DFT results

At the DFT-r2SCAN level, zinc fluoride (ZnF₂) in Fm3̄m shows a volume of 10 Å³/atom. Experimentally, ZnF2 (P42/mnm) has a volume of 11.55 Å³/atom (diffraction).

According to PBE+D3(BJ), HfZrI8 in P2 (remark: without LO-TO splitting) has a highest zone-center phonon of 219 cm-1.

At the DFT-PBE level, Ti₃ZrO₈ in P4̄m2 shows a formation energy of -3.1 eV/atom.

At the DFT-r2SCAN level, NiCoGeSi in P2₁ (-3% (010) biaxial strain) shows a calculated band gap of 0.0 eV.

According to DFT-PBEsol, a sheet of TaSnTe4 (+1% biaxial strain in its plane) (remark: without LO-TO splitting) has a highest zone-center phonon of 178 cm-1.

At the DFT-PBEsol level, Ge₃Si in P3m1 (+4.5% shear deformation between [0001] and [112̄0]) shows a calculated band gap of 0.0 eV.

At the DFT-PBEsol level, SrLi₄N₂ in I4₁/amd (-0.5% (001) biaxial strain) shows a lattice constant a of 3.768 Å, a lattice constant c of 26.76 Å, a density of 2.507 g/cm³, a mean distance to the nearest neighbour of 2.052 Å, a shortest distance from Li to its first shell of neighbours of 1.887 Å and a longest distance from Li to its first shell of neighbours of 2.207 Å. Measurements on unstrained SrLi4N2 (tetragonal SrLi4N2 type, I41/amd) find a = 3.822, c = 27.042 Å (X-ray diffraction).

At the DFT-PBEsol level, Cd₃Mg₃S₄Se₂ in Cm shows a volume of 20 Å³/atom.

According to DFT-PBE, Zr3TiO8 in I-42m (on the lattice of HfZr3O8) has a calculated smallest direct gap of 3.405 eV.

At the PW91 level, Ru₆LaLuSi₄ in P6/mmm (at p = 3 GPa) shows a density of states within about 0.4 eV of the Fermi level of 0.798 states/eV per atom.

At the DFT-r2SCAN level, β-Cu2HgI4 in I-42m (-2.4% biaxial strain in the (100) plane) shows a hole mass (harmonic mean over directions) of 0.522 m_e, an energy relative to the unstrained cell of 3.120 meV/atom and a mean in-plane stress, positive in tension of -0.608 GPa.

At the MACE-MPA-0 (machine-learned potential) level, ZnCd₂SnO₄ in P3m1 (remark: without LO-TO splitting) shows a highest zone-center phonon of 448 cm-1.

According to DFT-PBEsol, SnTiSe₄ in Imma (-0.75% (001) biaxial strain) has a volume of 24 Å³/atom.

According to CHGNet 0.3.0 (machine-learned potential), layered perovskite strontium orthotitanate (at p = 4 GPa) has a volume of 14 Å³/atom. Experimentally, Sr2TiO4 (I4/mmm) at ambient pressure has a volume of 13.58 Å³/atom (diffraction).

At the rVV10 level, NiCoMn₂ in Pmmm shows a magnetic moment of 0.1 μB/atom.

At the DFT-PBE level, GaScN₂ in R3̄m shows a formation energy of -0.9 eV/atom.

At the WC level, Os₂ReYSi₂ in Cmmm (remark: doubtful) shows a density of states within about 0.2 eV of the Fermi level of 0.719 states/eV per atom.

At the DFT-PBE level, cubic Laves phase Pt₂Na shows a volume of 18 Å³/atom. In the lab, Pt2Na (Fd-3m) shows a volume of 17.45 Å³/atom (diffraction).

According to MACE-MPA-0 (machine-learned potential), NbZr2Al3N6 in P3m1 has an elastic constant C44 of 122.1 GPa.

At the r2SCAN+rVV10 level, Sn₃MoS₈ in R3̄m shows a calculated band gap of 0.0 eV.

At the PBE0@PBE level, zinc metastannate (ZnSnO₃) in C2/m shows a calculated band gap of 3.1 eV. In the lab, ZnSnO3 (R-3) shows a band gap of 3.7 eV (powder, optical absorption).

At the DFT-r2SCAN level, V₂SO₆ in P4₂/mnm shows a magnetic moment of 0.2 μB/atom.

According to DFT-PBEsol, orthorhombic barium bromide (at p = 8 GPa) has a static dielectric constant of 8.

According to DFT-PBEsol, yttrium orthoaluminate (YAlO₃) in R3c (in the ScAlO₃ lattice) has a mean distance to the nearest neighbour of 1.916 Å and a mean distance from the Y site to its 6 nearest neighbours of 2.328 Å.